{"compound": "sodium zirconium oxide", "space_group": "C2/m, monoclinic", "method": "r2SCAN+rVV10", "E_f [eV/atom]": -2.8, "lab value": "Na2ZrO3 (C2/c): formation enthalpy = -1686 kJ/mol (powder, 298.15 K, hydrofluoric-acid solution calorimetry)"}
{"compound": "LuAu3", "space_group": "I4/mmm, tetragonal", "method": "PBEsol with the coupling to phonons", "electronic specific heat coefficient γ [mJ/(mol K²)]": 4.87}
{"compound": "BaSrCaO3", "space_group": "P3m1, trigonal", "method": "r2SCAN+rVV10", "mean atomic volume [A^3/atom]": 17}
{"compound": "KReO3", "space_group": "Pm-3m", "method": "r²SCAN", "calculated band gap [eV]": 0.0}
{"compound": "SrLaPt2Sb2", "space_group": "P-6m2, hexagonal", "method": "r²SCAN", "minimum over directions of the r2SCAN phonon-limited resistivity ρ at 300 K [μΩ·cm]": 26.42, "r2SCAN electrical resistivity anisotropy ratio (max/min)": 6.6, "Ziman resistivity ρ_e-ph at T = 77 K (r²SCAN) [μΩ·cm]": 7.99, "r2SCAN relative temperature coefficient of the electron-phonon resistivity, d(ln ρ)/dT, at 300 K [% per K]": 0.342, "r2SCAN Drude scattering time τ at 300 K [fs]": 10.0, "ħω_p (r²SCAN) [eV]": 3.65}
{"compound": "TlSrCuI4", "space_group": "Pnma, orthorhombic", "method": "r2SCAN+rVV10", "net magnetization [μ_B/atom]": 0.0}
{"compound": "delafossite CuCoO2", "space_group": "R-3m", "system": "temperature: 300", "method": "Boltzmann equation in PET-MAD, on a structure that the potential relaxed and DFT didn't", "ratio of coherences' conductivity κ_C to total lattice thermal conductivity at 300 K (Boltzmann equation, machine-learned force field) [%]": 0.0, "four-phonon scattering fraction for heat-carrying phonons at 300 K (BTE, MLIP) [%]": 11, "phonon mean-free-path at a normalised accumulated thermal conductivity of 0.5 at 300 K (Peierls–Boltzmann equation, ML interatomic potential) [nm]": 125.8}
{"compound": "CaPtN", "space_group": "P-6m2, hexagonal", "method": "r2SCAN+rVV10", "calculated band gap [eV]": 0.0}
{"compound": "SrZnSi2O6", "space_group": "C2/c, monoclinic", "method": "r²SCAN", "m_e* [mₑ]": 0.41}
{"compound": "Li2CoIO6", "space_group": "P-1, triclinic", "method": "r2SCAN+U", "maximum local magnetic moment [μ_B]": 3.01, "J_s [T]": 0.00, "energy change from FM to the most stable non-FM ordering [meV per magnetic atom]": -23}
{"compound": "hexagonal Sb2Te", "method": "r²SCAN", "E_f [eV/atom]": -0.1}
{"compound": "NaBa2H2I3", "space_group": "I4/mmm", "method": "r²SCAN", "mean atomic volume [A^3/atom]": 32}
{"compound": "Mo5Ge3", "space_group": "I4/mcm, tetragonal", "method": "PBE", "mean atomic volume [A^3/atom]": 15}
{"compound": "ThNi2Si2", "space_group": "I4/mmm, tetragonal", "method": "r²SCAN", "net magnetization [μ_B/atom]": 0.0}
{"compound": "LiHgS", "space_group": "I4/mmm, tetragonal", "method": "r²SCAN", "E_f [eV/atom]": -0.8}
{"compound": "Rb4MgZnO4", "space_group": "I222", "method": "evGW0", "calculated band gap [eV]": 5.1}